DFT results

hexagonal NbAu2 (#191) / rMS-RPBEl / volume 16.9 Å³ per atom [observed: volume 16.69 Å³/atom (diffraction)]
post-perovskite CaSnO3, +1% [100] uniaxial strain / r2SCAN+D3(BJ)-ATM / lowest optical phonon at the zone centre (negative if imaginary) 89.59 cm⁻¹ / mean electronic relative permittivity 3.932 / long-wavelength refractive index (mean over directions) 1.983
rhombohedral Ga3InN4 (#160) / r2SCAN meta-GGA / density 6.368 g/cm³ / mean distance to the nearest neighbour 1.960 Å / lattice constant a 3.263 Å / lattice constant c 32.24 Å / mean distance from the In site to its 4 nearest neighbours 2.106 Å
monoclinic CsNaSn2O3 (#5) / r2SCAN meta-GGA / static permittivity 7.2
cubic CaRuPdIn (#216) / DFT (PBEsol) (remark: without LO-TO splitting) / top optical phonon 227 cm⁻¹
hexagonal Al3PAs2 (#186), with the lattice vectors of Ga3PAs2 / LAK / calculated smallest direct gap 2.749 eV
tetragonal NbRu2Fe (#139) / HSE06 hybrid DFT / volume 14.5 Å³ per atom
zinc-blende BeO / r2SCAN meta-GGA / density 3.037 g/cm³ / mean distance to the nearest neighbour 1.644 Å / lattice constant a 3.796 Å / mean distance from the Be site to its 4 nearest neighbours 1.644 Å [observed: BeO (α, P63mc): density 3.008 g/cm³ (99.5% BeO ceramic)]
B4NP2As (Cm) / TPSSh / calculated smallest direct gap 1.534 eV
orthorhombic Mg3Hf2TiIr3Ga3 (#44), (001)-plane biaxial strain: +1.2% / r2SCAN meta-GGA / energy relative to the unstrained cell 1.602 meV/atom / mean in-plane stress, positive in tension 1.377 GPa
cubic HfPtZn2 (#216) / WC / calculated band gap 0.00 eV
cubic Rb3TeF (#221), (001)-plane biaxial strain: +3% / HSE06 hybrid DFT / density 3.735 g/cm³ / mean distance to the nearest neighbour 3.031 Å / shortest distance from Te to its first shell of neighbours 3.959 Å / longest distance from Te to its first shell of neighbours 4.045 Å / strain normal to the (001) plane -1.385 %
trigonal Ge2S3Te (#156), with the lattice vectors of Hf2S3Te / rVV10 (remark: doubtful: this method may have relaxed the cell to another structure than the given one) / density of states within about 0.2 eV of the Fermi level 0.554 states/eV per atom
rhombohedral Lu2InSe (#166) / MS-PBEl / energy of formation -0.99 eV per atom
rhombohedral V5Cr3 (#155) / r2SCAN meta-GGA / volume 12.7 Å³ per atom
trigonal Pb2Ge7Si3 (#156) / r2SCAN meta-GGA / volume 24.7 Å³ per atom